r2SCAN meta-GGA gives KLuS2 in R-3m (+1.5% biaxial strain in the (10-10) plane) a computed E$_g$ of 2.67 eV. Experiment gives KLuS2 (R-3m) an optical gap of 4.03 eV (at room temperature, by photoluminescence excitation, on Eu-doped single-crystalline platelets). MS2 predicts that Nb5MoC3N3 in P3m1 has a computed E$_g$ of 0.00 eV. PBE0 gives Sr3Ti2SnO9 in P4/mmm (-2.4% uniaxial strain along [001]) a computed E$_g$ of 4.10 eV. AM05+SOC predicts that zincblende lead sulphide has a computed E$_g$ of 0.71 eV. In the lab, PbS (NaCl type, Fm-3m) shows a band gap of 0.42 eV (300 K, direct). r²SCAN+D3(BJ) predicts that Mo1 S2 Se2 W1 in P$\bar{6}$m2, hexagonal (uniaxial strain ∥ [1$\bar{1}$00]: +0.5%) has a computed E$_g$ of 0.53 eV. In the lab, Mo1 S2 Se2 W1 (alloy, P63/mmc) shows an optical gap of 1.74 eV (nanostructure, UV-Vis absorbance). HSE06@PBE predicts that ordered MgTe$_{0.25}$Se$_{0.75}$ in P$\bar{4}$3m, cubic has a computed E$_g$ of 2.94 eV. PBE0@PBE gives Cs4 F12 Pd1 Pt1 in R$\bar{3}$m, rhombohedral a computed E$_g$ of 4.56 eV. DFT (PBE) predicts that Ge1 Mg2 O6 Ti1 in R3, rhombohedral has a computed E$_g$ of 3.09 eV. GW (G0W0@PBE) predicts that C in Fd-3m (+1.5% biaxial strain in the (111) plane, other dimensions held) has a computed E$_g$ of 5.29 eV. In experiments on unstrained C (diamond, Fd-3m), the band gap is 5.5 eV. HSE06@PBE gives Hg1 Pb1 Te2 in R3m, rhombohedral (under biaxial strain of +2.4% in the (0001) plane) a computed E$_g$ of 0.74 eV. HSE06 hybrid DFT predicts that tetragonal perovskite barium titanium oxide has a computed E$_g$ of 3.27 eV. As measured, it has a band gap of 3.26 eV (tetragonal, 298 K). HSE06@PBE gives Cd7 Mg1 Se3 Te5 in Cm, monoclinic a computed E$_g$ of 1.27 eV. DFT-LDA predicts that Ni1 Si2 Zr1 in Pmn2$_1$, orthorhombic (uniaxial strain ∥ [001]: +1.5%) has a computed E$_g$ of 0.00 eV. DFT (PBEsol) predicts that a sheet of WS2 (-0.75% uniaxial strain in its plane, at right angles to a shortest lattice vector) has a computed E$_g$ of 0.00 eV. revPBE gives Ni1 Pt1 in P3m1, trigonal (FM) a computed E$_g$ of 0.00 eV. Experiment gives Pt0.5Ni0.5 (alloy, disordered fcc, Fm-3m) a band gap of 0 eV (a metal, no gap). DFT-LDA gives ordered Zn$_{0.5}$Hg$_{0.5}$I$_2$ in P$\bar{4}$m2, tetragonal (uniaxial strain ∥ [100]: -0.8%) a computed E$_g$ of 1.60 eV.